First-principles data

We ran PET-OMat-S (machine-learned potential) on ordered Sn₀.₂₅Si₀.₁₂₅Ge₀.₆₂₅ (space group Cm) and found that its volume is 26.3 Å³ per atom.
When TiZrBSe (space group R3m) is calculated with r2SCAN, the volume is 16.0 Å³ per atom.
We ran r2SCAN on CsHSe (space group P21/m) and found that its volume is 34.3 Å³ per atom.
When GaCu₂Sr (space group C2/m) is calculated with vdW-DF2, the volume is 22.8 Å³ per atom. Measurements on GaCu2Sr (R-3m) find a volume of 20.96 Å³/atom (diffraction).
We ran r2SCAN+D3(BJ)-ATM on niobium oxide phosphate (NbPO₅) (space group P4/nmm) ((100) in-plane biaxial strain of -0.8%) and found that its volume is 11.9 Å³ per atom. Experimentally, unstrained NbPO5 (P4/n) has a volume of 11.97 Å³/atom (diffraction).
When WScSr₂S₃O₃ (space group Cm) is calculated with r2SCAN+D3(BJ)-ATM, the volume is 17.7 Å³ per atom.
When AuCuTlRbI₄ (space group C2) (-0.5% uniaxial deformation along [100]) is calculated with PET-OMat-S (machine-learned potential), the volume is 42.9 Å³ per atom.
When CuMoTi (space group P4/nmm) ((100) in-plane biaxial strain of -0.75%) is calculated with EAM (force field), the volume is 15.1 Å³ per atom.
When Heusler InPd₂Gd ((001) in-plane biaxial strain of +1%) is calculated with PBEsol, the volume is 19.2 Å³ per atom. As measured, unstrained InPd2Gd (Fm-3m) has a volume of 19.27 Å³/atom (diffraction).
We ran PET-OMAD-S+D3(BJ) (machine-learned potential) on zinc-blende mercuric telluride and found that its volume is 33.4 Å³ per atom. Experimentally, HgTe (F-43m) has a volume of 34.01 Å³/atom (diffraction).
We ran r2SCAN on Zr4Nb4SnGe3 (space group Amm2) and found that its volume is 19.3 Å³ per atom.
When lead diselenide (PbSe₂) (space group Pa3̄) ((111) in-plane biaxial strain of +1.2%) is calculated with SevenNet-0 (machine-learned potential), the volume is 32.5 Å³ per atom.
When GaSc₂Si₂ (space group P4/mbm) is calculated with optPBE-vdW, the volume is 17.8 Å³ per atom.
When CuPt-ordered Ga₀.₅Al₀.₅As ((0001) in-plane biaxial strain of -1.5%) is calculated with SevenNet-0 (machine-learned potential), the volume is 23.2 Å³ per atom.
When CoMn (space group P6̄m2) is calculated with PBEsol, the volume is 10.0 Å³ per atom.
When Cu₂Pt₃Ba (space group P6/mmm) is calculated with HSEsol, the volume is 17.6 Å³ per atom.
We ran HSE06 on calcium metaniobate (CaNb₂O₆) (space group C2/m) and found that its volume is 13.8 Å³ per atom. Experimentally, CaNb2O6 (Pbcn) has a volume of 12.41 Å³/atom (diffraction).
We ran PET-OMat-S (machine-learned potential) on Ru₂MoTi₃ (space group P4/mmm) and found that its volume is 15.0 Å³ per atom.
When Cu₂Pd (space group C2/m) is calculated with PET-OMat-S (machine-learned potential), the volume is 13.1 Å³ per atom.
When LaScGa4 (space group P6/mmm) is calculated with SevenNet-0 (machine-learned potential), the volume is 20.7 Å³ per atom.
When ordered CaAl₀.₅Ga₁.₅Te₄ (space group Pm) is calculated with r2SCAN, the volume is 32.0 Å³ per atom.
We ran vdW-DF-C09 on ScCsSe₂ (space group R3̄m) and found that its volume is 28.1 Å³ per atom.
We ran PET-OMat-S (machine-learned potential) on ordered Ga₁.₅Al₀.₅PN (space group Amm2) and found that its volume is 15.7 Å³ per atom.
We ran HISS on SnCoNa₂O₄ (space group P2/m) and found that its volume is 11.3 Å³ per atom.
We ran HSE12+SOC on ordered Hg₀.₄Zn₀.₆S₀.₄Te₀.₆ (space group Imm2) (-2% uniaxial deformation along [100]) and found that its volume is 27.0 Å³ per atom.
When IrRhPt10 (space group C2/m) (+4.5% biaxial strain in the (001) plane) is calculated with HSE12, the volume is 15.1 Å³ per atom.
When V₂MoN (space group C2/m) is calculated with PBEsol, the volume is 11.6 Å³ per atom.
When ordered Mg₀.₇₅Zn₀.₂₅Se (space group Amm2) ((010) in-plane biaxial strain of +2%) is calculated with PBEsol, the volume is 26.8 Å³ per atom.
When CdO (space group Fm-3m) is calculated with PBEsol, the volume is 13.0 Å³ per atom. In experiments on it, the volume is 12.94 Å³/atom (diffraction).
We ran PBEsol+D3(BJ) on B₅P₂AsBi₂ (space group C2) (under 20 GPa) and found that its volume is 12.9 Å³ per atom.
We ran r2SCAN+rVV10 on Pt₂ZrS₂Te₄ (space group P3m1) ((0001) in-plane biaxial strain of +1.5%) and found that its volume is 24.5 Å³ per atom.
We ran PET-MAD-S 1.6+D3(BJ) (machine-learned potential) on AsSeCl (space group C2/m) and found that its volume is 24.6 Å³ per atom.